With r2SCAN meta-GGA, we obtain for In5P4As in I-4m2 a volume of 26.3 Å³/atom.

Calculations on ordered Sc0.8In0.2N in R-3m (-0.8% biaxial strain in the (0001) plane) with DFT (PBEsol) yield a volume of 11.3 Å³/atom.

Experiment gives PbTiO3 (P4mm) a volume of 12.66 Å³/atom (90 K, diffraction). With DFT (PBE), we obtain for PbTiO3 in R3m a volume of 13.0 Å³/atom.

When TlPbI3 (Cmcm) is measured, the volume is 40.81 Å³/atom (diffraction). Calculations on TlPbI3 in Cmcm with r2SCAN meta-GGA yield a volume of 42.2 Å³/atom.

With PET-OMat-S (machine-learned potential), we obtain for NbMoN2 in P-3m1 (-0.8% biaxial strain in the (0001) plane) a volume of 10.4 Å³/atom.

With r2SCAN meta-GGA, we obtain for ordered Ga0.5Al0.5P in P3m1 (+0.5% uniaxial strain along [0001]) a volume of 20.5 Å³/atom.

Calculations on PtNiGeSi in Pm (-1.2% biaxial strain in the (001) plane) with DFT (PBE) yield a volume of 14.4 Å³/atom.

With CHGNet 0.3.0 (machine-learned potential), we obtain for Ti3B2Si in P63/mmc (-0.8% biaxial strain in the (0001) plane) a volume of 13.0 Å³/atom.

With DFT (PBE), we obtain for Mg2CdIn2SiO8 in Cm (-0.8% biaxial strain in the (001) plane) a volume of 12.3 Å³/atom.

With PET-OMAD-S (machine-learned potential), we obtain for Tl2SiF6 in Fm-3m (-2% biaxial strain in the (111) plane) a volume of 16.4 Å³/atom.

Calculations on ordered In0.25Ga0.75Se0.75S0.25 in P3m1 (+2% biaxial strain in the (0001) plane) with vdW-DF-cx yield a volume of 25.7 Å³/atom.

With PET-OMAD-S (machine-learned potential), we obtain for ordered Si0.5Ge0.5 in Cm a volume of 21.2 Å³/atom.

With DFT (PBE), we obtain for V2S5 in P2/m (at 1.5 GPa) a volume of 21.5 Å³/atom.

Calculations on GaAl5Sb6 in P3m1 with SevenNet-0 (machine-learned potential) yield a volume of 30.2 Å³/atom.

Calculations on ordered Ge0.25Si0.75O2 in P3 (at 3 GPa) with r²SCAN+D3(BJ) yield a volume of 14.9 Å³/atom.

With SevenNet-l3i5 (machine-learned potential), we obtain for Fe5Co4Pt2Ni3 in P4mm (+3% uniaxial strain along [001]) (remark: doubtful: it relaxed to a cell whose proportions differ from the given one's by over 8%) a volume of 12.0 Å³/atom.

With MACE-MPA-0 (machine-learned potential), we obtain for Ca2Ni6P5 in I4/mmm a volume of 13.8 Å³/atom.

Calculations on Pd2NiCd in Pmm2 (spins alternating (001) planes) with DFT-LDA yield a volume of 14.1 Å³/atom.

Calculations on ScMnCo in Amm2 (+2% biaxial strain in the (100) plane) with DFT (PBE) (remark: doubtful) yield a volume of 14.2 Å³/atom.

With PET-MAD-S 1.6 (machine-learned potential), we obtain for ordered Sc0.5In0.5N in P4/mmm (-1% uniaxial strain along [110]) a volume of 11.9 Å³/atom.

As measured, BaTiO3 (P4mm) has a volume of 12.86 Å³/atom (diffraction). Calculations on tetragonal BaTiO3 with DFT (PBEsol) yield a volume of 12.8 Å³/atom.

Measurements on InN (P63mc) find a volume of 15.39 Å³/atom (diffraction). Calculations on wurtzite InN with r2SCAN meta-GGA yield a volume of 15.6 Å³/atom.

Calculations on Rb2Cs2PCl in R-3m with PBE+D3(BJ) yield a volume of 45.4 Å³/atom.

Calculations on TaCuAl in Amm2 (at 4 GPa) with DFT (PBEsol) yield a volume of 13.9 Å³/atom.